Simulation summary

DFT (PBEsol) predicts that CCrN₂V₂ (#69) (-1% equibiaxial strain in (001)) has a cell length a of 4.024 angstrom, a cell length b of 4.027 angstrom, a length of lattice vector c of 12.43 angstrom, a theoretical density of 6.396 g/cm³, a mean nearest-neighbor separation of 1.968 angstrom and a smallest first-neighbour distance of vanadium of 1.920 angstrom.
r2SCAN meta-GGA predicts that C₆Nb₅Ta (#155) (-1.5% equibiaxial strain in (0001)) has an average volume per atom of 13 Å^3/atom.
r2SCAN meta-GGA gives LuNaTe₂ (#194) an elastic constant C13 of 16.23 GPa, an elastic constant C33 of 59.28 GPa, an elastic constant C44 of 7.10 GPa, a Voigt-Reuss-Hill Poisson ratio ν_VRH of 0.304, a longitudinal wave velocity of the polycrystalline aggregate of 2.982 km s⁻¹ and a transverse sound velocity vt of the polycrystalline aggregate of 1.583 km s⁻¹.
MVS gives FeMgPd₆ (#123) (-1% equibiaxial strain in (001)) a near-Fermi-level density of states (DOS, window half-width ≈ 0.2 eV) of 0.792 states/eV per atom, a spin polarization ratio near the Fermi energy of -29.39 % and a highest spin magnetic moment among all atomic sites of 3.473 μ_B.
r2SCAN0+SOC predicts that ordered In₀.₅Al₀.₅As (#156) has a calculated electronic band gap of 1.9 eV.
DFT (PBEsol) gives FePb (#191) (UUD spin structure) a mean nearest-neighbor separation of 2.716 angstrom.
Experiment gives HfO2 (phase not stated) a formation enthalpy of -1114 kJ/mol (298 K). DFT-LDA gives anatase HfO₂ (remark: doubtful: it includes the strain energy of another functional's geometry) an enthalpy of formation of -3.8 eV/atom.
PET-OMAD-S+D3(BJ) (machine-learned potential) gives ordered GaP₀.₂As₀.₄Sb₀.₄ (#119) an enthalpy of formation of -0.2 eV/atom.
DFT-LDA gives Al₃Cu₂Pd (#123) (-0.8% equibiaxial strain in (001)) a calculated electronic band gap of 0.0 eV.
MACE-MPA-0 (machine-learned potential) predicts that Ni₂Te₃ (#148) has an average volume per atom of 22 Å^3/atom.
rMGGAC gives Cu₃Se₄Tl₂ (#69) a near-Fermi-level density of states (DOS, window half-width ≈ 0.2 eV) of 0.675 states/eV per atom.
PBEsol+DMFT predicts that CdCl₆Rh (#148) has a largest paramagnetic-state d-shell local moment at long times of 0.431 μ_B, a largest unscreened (instantaneous) d-shell local moment of 1.350 μ_B and a quasiparticle mass enhancement 1/Z of 1.335.
SCAN0 predicts that CN₂Na₂ (#12) (-1% equibiaxial strain in (001)) (remark: doubtful: the differences between the cells may be largely numerical noise or rounding) has a calculated electronic band gap of 5.1 eV.
r2SCAN+rVV10 gives AlCoGeSc₂ (#12) a near-Fermi-level density of states (DOS, window half-width ≈ 0.2 eV) of 0.615 states/eV per atom.
DFT (PBEsol) predicts that Al₂Y (#227) (remark: doubtful) has a near-Fermi-level density of states (DOS, window half-width ≈ 0.2 eV) of 0.642 states/eV per atom.
BEEF-vdW predicts that AlCo₂Ni (#225) (-0.8% [111] uniaxial strain) has an average volume per atom of 11 Å^3/atom.
r2SCAN meta-GGA gives Co₂PdPt (#123) a near-Fermi-level density of states (DOS, window half-width ≈ 0.2 eV) of 0.785 states/eV per atom, a spin polarization ratio near the Fermi energy of -63.64 %, an elastic constant C11 of 416.1 GPa, an elastic constant C12 of 73.11 GPa, an elastic constant C13 of 149.8 GPa and an elastic constant C33 of 301.4 GPa.
MACE-MPA-0 (machine-learned potential) predicts that AgCuLa₂O₈Sr₂ (#38) (remark: without LO-TO splitting) has a top zone-centre optical mode of 604 cm⁻¹.
OFR2 predicts that Pt₂S₆V (#164) (external pressure of 4 GPa) has a net magnetization of 0.1 μB per atom.
MACE-MPA-0 (machine-learned potential) gives In₂N₅Sc₂Y (#12) an enthalpy of formation of -1.0 eV/atom.
HSE06 hybrid DFT gives CuCd2GaS4 (I-42m) (-1% uniaxial strain along [001]) a calculated electronic band gap of 1.9 eV.
When unstrained S2Ta (Fmm2) is measured, the volume is 35.06 Å³/atom (diffraction). r2SCAN+D3(BJ) predicts that 3R-S₂Ta (#160) (+1% [11̄00] uniaxial strain) has an average volume per atom of 20 Å^3/atom.
PET-OMAD-S+D3(BJ) (machine-learned potential) predicts that an ultrathin sheet of Pt₃S₂Se₂Te₂ (ε_biax = -1% in plane) has a strain energy Es of 1.671 meV per atom and a mean in-plane 2D stress (positive = tensile) of -0.701 N/m.
r2SCAN meta-GGA predicts that CoLa₅Sn (#123) (-2.4% equibiaxial strain in (001)) has a cell length a of 4.882 angstrom, a length of lattice vector c of 8.505 angstrom, a theoretical density of 7.144 g/cm³, a mean nearest-neighbor separation of 3.084 angstrom, a smallest first-neighbour distance of cobalt of 2.936 angstrom and a longest Co bond length in the first coordination shell of 2.936 angstrom.